At the HSE06 hybrid DFT level, Mg2AsF (P2_1/m, #11) shows a calculated smallest direct gap of 1.80 eV.
As measured, V2O5 (Pmmn) has a smallest direct gap of 2.3 eV (powder, diffuse reflectance) and a density of 3358 kg/m³, or 3.358 g/cm³. According to HSE06 hybrid DFT, V2O5 (Pmmn, #59) has a calculated smallest direct gap of 4.07 eV, a mass per unit volume of 3.12 g/cm^3 and a formation energy ΔE_cp relative to the most competing phases of -34 meV per atom.
According to r2SCAN meta-GGA, the (10-2) face of SrFeSbO5 (C2/c, #15) has a γ_surf of 1.21 J/m^2.
According to r2SCAN meta-GGA, Ta3Al2Si4 (C2, #5) has a mass per unit volume of 8.70 g/cm^3, a formation energy ΔE_cp relative to the most competing phases of 42 meV per atom, a cohesive energy E_c of 5.93 eV atom⁻¹ and a N(E_F) of 0.16 per eV per atom.
According to r2SCAN meta-GGA, Ga2SiSe (I-42d, #122) has a G-modulus of 38 GPa and a Young modulus of 95 GPa.
According to r2SCAN meta-GGA, CaSeO3 (P2_1, #4) has a magnetization M of 0.00 μ_B/atom.
According to r²SCAN+rVV10, Ca3SiBr2 (Immm, #71) has a bulk modulus K of 32 GPa.
At the HSE06 hybrid DFT level, K2AgF4 (P21/c) shows a calculated electronic band gap of 2.39 eV.
According to r2SCAN meta-GGA, the (010) face of MnAlGe (Fdd2, #43) has an electron work function of 4.09 eV.
At the r2SCAN meta-GGA level, Ta4ZnB (P4/mcc, #124) shows a volume per atom of 15.0 Å³/atom.
Experimentally, CaFeO2 (P4/mmm) has a volume of 12.69 Å³/atom (diffraction). According to r²SCAN+U, distorted infinite-layer CaFeO2 has a volume per atom of 12.8 Å³/atom.
According to r2SCAN meta-GGA, Ba2HgS3 (Pnma, #62) has a G-modulus of 24 GPa and a Young modulus of 61 GPa.